Simulation summary

## orthorhombic NaSH in Pbcm, no. 57
DFT (LDA) results
energy of formation: -0.9 eV per atom
lab value: NaSH (II, R-3m): formation enthalpy -236.4 kJ/mol

## monoclinic GeSiO₄ in P2₁, no. 4, constrained to the SnSiO₄ lattice
DFT-r2SCAN results
computed smallest direct gap: 4.597 eV

## trigonal Se in P3₂21, no. 154, -0.5% (0001) biaxial strain
vdW-DF-cx results
computed band gap: 0.3 eV
lab value: unstrained Se (P3121): band gap 1.8 eV (0 K)

## trigonal NbSi₂C₃ in P3m1, no. 156, -3.6% (11-20) biaxial strain
DFT (LDA) results
volume: 11 Å³ per atom

## double perovskite WMgSr₂O₆ in I4/m, no. 87
revPBE+SOC results
volume: 13 Å³ per atom

## cubic SnAuNi₂ in Fm-3m, no. 225
DFT-PBE results
density of states within about 0.2 eV of the Fermi level: 0.558 states/eV per atom
mean Fermi velocity: 6.361 10⁵ m/s

## Co2PtPd in P4mm, -1.2% biaxial strain in the (110) plane
DFT-PBE results
lattice constant a: 2.680 Å
lattice constant c: 22.19 Å
density: 13.11 g/cm³
mean distance to the nearest neighbour: 2.627 Å
shortest distance from Pd to its first shell of neighbours: 2.623 Å
longest distance from Pd to its first shell of neighbours: 2.680 Å

## rock-salt VH in Fm-3m, no. 225
WC results
density of states within about 0.2 eV of the Fermi level: 0.792 states/eV per atom
mean Fermi velocity: 3.034 10⁵ m/s

## rhombohedral Ti₂CoMgO₆ in R3, no. 146
HSEsol results
net moment: 0.3 μB per atom

## Nb2S5 in Pmm2
MACE-MPA-0 (machine-learned potential) results
remark: without LO-TO splitting
top optical phonon: 370 cm⁻¹

## double perovskite OsLiBa₂O₆, +1.5% biaxial strain parallel to (111), zero out-of-plane strain
DFT-PBE results
net moment: 0.1 μB per atom

## cubic In₃AlP₄ in P-43m, no. 215, uniaxial [110] strain of +1%
HSE06@PBE results
computed band gap: 1.9 eV
lab value: In3AlP4 (alloy, P63mc): band gap 2.05 eV (nanostructure, 300 K, cathodoluminescence)